Computed values

compound	symmetry	case	method	result	observed
lead metastannate	C2/m, monoclinic	(001) in-plane biaxial strain of -1.5%	rev-vdW-DF2	computed direct band gap 2.112 eV	unstrained PbSnO3 (Fd-3m): band gap = 2.8 eV (powder, UV-vis diffuse reflectance)
YAlCO	R-3m, rhombohedral	-2.4% uniaxial deformation along [11-20]	r²SCAN	average volume per atom 13.2 Å3/atom	-
HfZrMoTiO8	P222	+0.8% uniaxial strain along [010]	r2SCAN+D3(BJ)	average volume per atom 10.6 Å3/atom	-
K<sub>2</sub>CaH<sub>4</sub>	I4/mmm, tetragonal	-	HSE	average volume per atom 19.7 Å3/atom	-